Calculated properties

ZnSn2CuO4 in No. 99, pressure: 2 GPa; r2SCAN+D3(BJ); unit cell dimension a: 3.792 Å; lattice parameter c: 7.568 Å; mass per unit volume: 6.568 g/cm3; avg. NN distance r_NN: 2.028 Å; shortest O–neighbor distance in the first coordination shell: 1.927 Å; longest O bond length in the first coordination shell: 2.179 Å
Ga4AlAsSb4 in Cm; DFT-LDA; volume per atom: 27.0 Å^3/atom
Nb3W2Mo2 in Fmm2, +2.25% biaxial strain in the (001) plane; DFT-LDA; DOS within ~0.2 eV of E_F: 0.658 states/eV per atom
Ge2Sb2Se2Te3 in No. 8; r²SCAN (remark: doubtful: it includes the strain energy of another functional's geometry); ΔH_f: -0.08 eV per atom
Ga2PAs in P3m1, +1.6% biaxial strain in the (0001) plane; GGA-PBEsol; strain perpendicular to the (0001) plane: -0.580 %
MoTi2N3 in No. 71; MACE-MPA-0 (machine-learned potential); modulus of rigidity (Hill average): 112.4 GPa; Young's modulus (Voigt–Reuss–Hill average): 298.7 GPa; Poisson's ratio (Voigt–Reuss–Hill average): 0.329; longitudinal acoustic velocity (polycrystalline average): 8.130 km s⁻¹; polycrystalline transverse sound velocity: 4.103 km s⁻¹; θ_D from elastic constants: 642.5 K
NaH4BO4 in P21/c; PET-OMAD-S+D3(BJ) (machine-learned potential); volume per atom: 8.2 Å^3/atom [experiment: volume 8.88 Å³/atom (diffraction)]
Ga2InScO6 in No. 146, R3 ordering, 100% unlike pairs; GGA-PBEsol; volume per atom: 10.8 Å^3/atom
InBSb2 in P-4m2, +2% biaxial strain in the (100) plane; GGA-PBEsol; DOS within ~0.2 eV of E_F: 0.199 states/eV per atom; average Fermi velocity: 4.905 10⁵ m/s; total energy per atom referenced to zero strain: 5.784 meV atom⁻¹; mean in-plane stress σ_∥ (positive = tensile): 1.748 GPa
ScAlN2 in P3m1, +1.5% uniaxial strain along [0001]; GGA-PBEsol; total energy per atom referenced to zero strain: 0.791 meV atom⁻¹; applied uniaxial stress (σ > 0 for tension): 1.446 GPa
In3AlO6 in No. 146; DFT-LDA; ΔH_f: -2.28 eV per atom
Na5Cl4Br in No. 166, biaxial ε_∥ = -2.4%, (0001) plane; PET-MAD-S 1.6+D3(BJ) (machine-learned potential); total energy per atom referenced to zero strain: 4.126 meV atom⁻¹; mean in-plane stress σ_∥ (positive = tensile): -1.258 GPa